DFT results

Measurements on BiSbSe2Te (R3m) find a = 4.16, c = 29.41 Å (powder XRD of crushed crystals). With PBE+D3(BJ), we obtain for BiSbSe₂Te (R3m, No. 160) a lattice parameter a of 4.166 Å, a lattice parameter c of 28.72 Å, a theoretical density of 7.114 g/cm³, a mean nearest-neighbor separation of 2.903 Å and a mean interlayer distance of 9.572 Å.